Computed values

compound, space group, system, experiment, theory, remark, result
(001)-oriented Ti2Zr2C3 surface, C2/m, film 5.3 angstroms in thickness, -, r²SCAN+rVV10, -, surface energy per unit area 2.41 J m⁻²
(001)-oriented SnBa2Te3 surface, C2/c, film 4.5 angstroms in thickness, -, HISS, -, IP 4.35 eV
ordered Ba0.0625Sr0.9375, P4/mmm, "neutral strontium-site vacancy (VSr) (site 5 of 7), 32-atom supercell, Sr-rich conditions", -, PET-OMAD-S (machine-learned potential), -, E_f 0.88 eV
InAu2PdCo, P3m1, "indium-site silver (AgIn), 1/6 substitution", -, GGA-PBEsol, doubtful, energy of substitution 1.13 eV
(0001)-oriented Al4Pt2Mn surface, R-3m, film 13.5 angstroms in thickness, -, DFT-LDA, -, electronic DOS in a window of about ±0.2 eV centered on the Fermi energy 0.709 states/eV per atom; spin polarization near EF -72.46 %; largest on-site spin moment 1.839 μ_B
Ca4Sr2SeTe5, C2/m, -, -, r²SCAN, -, theoretical electronic band gap 2.01 eV
Ruddlesden-Popper SnBa2O4, I4/mmm, -, volume = 16.17 Å³/atom (diffraction), GGA-PBEsol, -, atomic volume 16.2 A^3/atom
ZnCaAsH, R-3m, "neutral antisite arsenic on the zinc sublattice (AsZn), 56-site supercell", -, HSE, -, theoretical HOMO-LUMO gap 0.582 eV; net spin magnetisation per cell 1 μ_B; largest on-site spin moment 0.137 μ_B
beta-WO3, Pbcn, "tungsten-site iron (FeW), 1/8 substitution", undoped WO3 (P21/c): band gap = 2.8 eV (approximate), GGA-PBEsol, doubtful, theoretical largest energy gap near the Fermi level 0.393 eV
Sc4La2Ge3O2, I4/mmm, -, -, MACE-MPA-0 (machine-learned potential), -, lowest zone-center optical phonon frequency (negative if imaginary) 59.59 1/cm
ZrMgSb, -, "film, in (001) orientation,, ≈7-Å-thick layer with the outermost Mg substituted by Zn, indices in the ordered crystal's lattice basis", -, GGA-PBEsol, -, workfunction 4.38 eV
RhPt2Cu5, I4/mmm, -, -, LDA+SOC, -, electronic DOS in a window of about ±0.4 eV centered on the Fermi energy 0.814 states/eV per atom
Fe3C, P6_322, "neutral carbon-site vacancy (VC), 24-atom supercell, C-rich conditions", -, GGA-PBEsol, -, E_f 0.73 eV
(10-10)-oriented PdZr6Te2 surface, P-62m, film 6.7 angstroms in thickness, -, r²SCAN, -, workfunction 3.67 eV
AgMg5CaSr, Pm, -, -, MS1, doubtful: it includes the strain energy of another functional's geometry, enthalpy of formation -0.09 eV atom⁻¹
Ga2Sn4BiAs, I-4, -, -, r²SCAN, -, "electronic DOS in a window of about ±0.4 eV centered on the Fermi energy 0.094 states/eV per atom; isotropic shear modulus μ (Hill approximation) 24.96 GPa; Hill-averaged Young's modulus 63.34 GPa; E_mix (ref. GaSn2Bi and GaSn2As, both I-42d) 13.83 meV atom⁻¹; Voigt-Reuss-Hill Poisson ratio ν_VRH 0.269; speed of sound (longitudinal, polycrystalline) 3.648 km/s"
Cs4RuO4, -, "(010) film, about 13 Å thick (on the ordered crystal's own axes)", -, HISS, -, net magnetic moment μ 0.22 μB/atom
Cd6S5Se, C222, -, -, HSE, -, enthalpy of formation -0.78 eV atom⁻¹
Pt4Co3Fe2, C2/m, -, -, GGA-PBEsol, -, unit cell dimension a 8.263 Å; cell length b 3.749 Å; c-axis lattice parameter 7.863 Å; angle between the a and c axes of the conventional cell 107.5 degrees
Co7Si, Fm-3m, "silicon-site antimony (SbSi), 1/4 substitution", -, r²SCAN, -, electronic DOS in a window of about ±0.4 eV centered on the Fermi energy 0.746 states/eV per atom; spin polarization near EF -51.39 %; largest on-site spin moment 1.908 μ_B
SrLa2RuO6, R-3, "neutral La vacancy, 30-atom cell, from the pure elements", -, r²SCAN, -, E_f 7.21 eV
BiFr2F6, -, "film, in (10-11) orientation,, ≈8-Å-thick layer with the outermost F substituted by Br, indices in the ordered crystal's lattice basis", -, HISS, doubtful, workfunction 6.82 eV
(110)-oriented AlLa5Mg4 surface, P4/mmm, film 8.2 angstroms in thickness, -, BLYP, doubtful: it includes the strain energy of another functional's geometry, surface energy per unit area 0.65 J m⁻²
TiGaCr3Se8, R3m, "neutral chromium-site vacancy (VCr), 26-site supercell", -, GGA-PBEsol, -, electronic DOS in a window of about ±0.4 eV centered on the Fermi energy 0.400 states/eV per atom; spin polarization near EF 51.91 %; net spin magnetisation per cell 12.08 μ_B; largest on-site spin moment 2.682 μ_B
Hg3Zn3SeTe5, Pm, "Au substituting for Hg (site 3 of 3), 1 in 6", -, r²SCAN+D3(BJ)-ATM, "doubtful: the moment doesn't fit the electron count, so bands are partly filled on this k-mesh", net spin magnetisation per cell 0.523 μ_B; largest on-site spin moment 0.072 μ_B
Ni12Pd2PtFe, Pmm2, "neutral antisite platinum on the nickel sublattice (PtNi) (site 4 of 8), supercell size: 32 atoms, reference: pure elements", -, optPBE-vdW, doubtful: it includes the strain energy of another functional's geometry, E_f 0.21 eV
CuCo2Ru, P4/mmm, "neutral ruthenium-site vacancy (VRu), supercell size: 32 atoms, reference: pure elements", -, MACE-MPA-0 (machine-learned potential), -, E_f 0.97 eV
Al2Ga2NP3, R3m, -, -, SevenNet-0+D3(BJ) (machine-learned potential), -, enthalpy of formation -0.50 eV atom⁻¹
Cu3InO2, Ibam, "neutral antisite copper on the indium sublattice (CuIn), 36-site supercell", -, MS-PBEl, -, electronic DOS in a window of about ±0.4 eV centered on the Fermi energy 0.140 states/eV per atom
AgYMg2, -, "film, in (110) orientation,, with a thickness of about 7 Å", -, GGA-PBEsol, -, electronic DOS in a window of about ±0.2 eV centered on the Fermi energy 0.885 states/eV per atom
BiMnO3, Pnma, "(001) surface, 8.1 Å film", -, HSE, -, net magnetic moment μ 0.80 μB/atom
CsCaCO3F, P-62m, "B substituting for C (site 2 of 2), 1 in 6", -, PET-OMat-S (machine-learned potential), -, energy of substitution -0.82 eV